ZrS2 (zirconium disulfide) (space group R-3m, #166), +1% biaxial strain in the (0001) plane, other dimensions held by HSE06+D3(BJ) (remark: without LO-TO splitting) → highest-frequency Γ mode without LO–TO splitting 364 cm-1 [experimental value: unstrained ZrS2 (1T trigonal, P-3m1): highest zone-centre phonon = 334 cm⁻¹ (300 K, micro-Raman spectroscopy)]
CaTl2I4 (space group C2/m, #12) by PBEsol (remark: without LO-TO splitting) → highest-frequency Γ mode without LO–TO splitting 179 cm-1
AlBNP (space group P3m1, #156), -3% uniaxial strain along [1-100] by PBEsol (remark: without LO-TO splitting) → highest-frequency Γ mode without LO–TO splitting 864 cm-1
Cu2HgSiS4 (space group Pc, #7) by PBEsol (remark: without LO-TO splitting) → highest-frequency Γ mode without LO–TO splitting 504 cm-1
LaPt4Ag (space group P-6m2, #187) by PET-MAD-S 1.6 (machine-learned potential) (remark: without LO-TO splitting) → highest-frequency Γ mode without LO–TO splitting 223 cm-1
ZnAl4Sb4S (space group R3m, #160), +3.38% shear strain between [0001] and [1-100] by r2SCAN (remark: without LO-TO splitting) → highest-frequency Γ mode without LO–TO splitting 438 cm-1
NbAuIn2 (space group P4/mmm, #123) by MACE-MPA-0 (machine-learned potential) (remark: without LO-TO splitting) → highest-frequency Γ mode without LO–TO splitting 186 cm-1
monoclinic silver carbonate, at 5 GPa by HSE06 (remark: without LO-TO splitting) → highest-frequency Γ mode without LO–TO splitting 1594 cm-1